Calculated properties

Formula  Symmetry  Case  Method  Electron affinity [eV]  measured
α-SnSe  Pnma  sheet, 2 layers  HSE06@PBE  3.43  SnSe (orthorhombic (GeS-type, Pnma)): electron affinity 4.03 eV ((100) face, photoemission plus optical absorption)